Computed values

| Compound | Space group | System | measured | Functional | Remark | Result |
|---|---|---|---|---|---|---|
| Pb3 Se1 Te2 | #164 | - | - | DFT (PBEsol) | - | V/N 31.5 Å3/atom |
| Cd2 Hg1 S4 Zn1 | #156 | ε_biax = +1.6% in the (0001) plane | - | Stillinger-Weber (force field) | - | energy difference ΔE with respect to the unstrained lattice 5.122 meV atom⁻¹; half-trace of the in-plane stress tensor (compression negative) 2.148 GPa |
| Nb1 O8 Ti1 V2 | #35 | uniaxial [001] strain of -3%, laterally clamped | - | DFT (PBE) | - | average DOS within approximately ±0.4 eV of the Fermi level 0.363 states/eV per atom; spin polarization P close to the Fermi level 82.81 %; largest on-site spin moment 1.303 Bohr magnetons |
| Li2ZnSnSe4 | I-4 | - | Li2ZnSnSe4 (monoclinic, Pc): density 4.362 g/cm³ (calculated from X-ray cell) | DFT (PBE) | - | lattice parameter a 5.984 angstrom; c lattice constant 11.40 angstrom; mass per unit volume 4.179 g/cm³; average nearest-neighbor distance 2.517 angstrom; minimum first-shell distance around Sn 2.573 angstrom; distance from tin to the furthest atom in its first coordination sphere 2.573 angstrom |
| Mo3 O12 W1 | - | ultrathin sheet, +1% in-plane uniaxial strain perpendicular to the shortest lattice vector | - | DFT (r2SCAN) | - | energy difference ΔE with respect to the unstrained lattice 0.899 meV atom⁻¹; uniaxial stress (tension positive) 1.978 N/m |
| Bi3SbS6 | R-3m | - | - | PBE+D3(BJ) | - | hole eff. mass (directional harmonic avg.) 0.357 m0; Voigt–Reuss–Hill shear modulus 24.01 GPa; polycrystalline Young's modulus (Hill) 59.34 GPa; stiffness matrix element C11 96.65 GPa; stiffness matrix element C12 27.36 GPa |
| Ag2 Au1 Sn1 | #156 | - | - | SCAN | doubtful: it includes the strain energy of another functional's geometry | ΔE_f 0.10 eV per atom |
| Co3 Ge1 Pt1 Si3 | #146 | ε_biax = -0.75% in the (11-20) plane | - | DFT (PBE) | - | V/N 12.1 Å3/atom |
| Na1 Nb1 S2 | #194 | -2.25% biaxial strain in (0001), no Poisson relaxation | - | PET-MAD-S 1.6 (machine-learned potential) | - | energy difference ΔE with respect to the unstrained lattice 13.05 meV atom⁻¹; half-trace of the in-plane stress tensor (compression negative) -5.374 GPa |
| Br1 P1 Sc2 | #123 | P = 8 GPa | - | DFT (PBE) | without LO-TO splitting | highest-frequency Γ mode without LO–TO splitting 243 cm-1 |
| Ge1 O8 Si2 Sn1 | #12 | - | - | rigid-ion Morse (force field) | without LO-TO splitting | highest-frequency Γ mode without LO–TO splitting 968 cm-1 |
| Ag1 Mg1 | #63 | - | Ag1 Mg1 (Pm-3m): formation enthalpy -36.9 kJ/mol, or -0.1912 eV/atom (273 K, tin solution calorimetry) | PW91 | doubtful: it includes the strain energy of another functional's geometry | ΔE_f -0.20 eV per atom |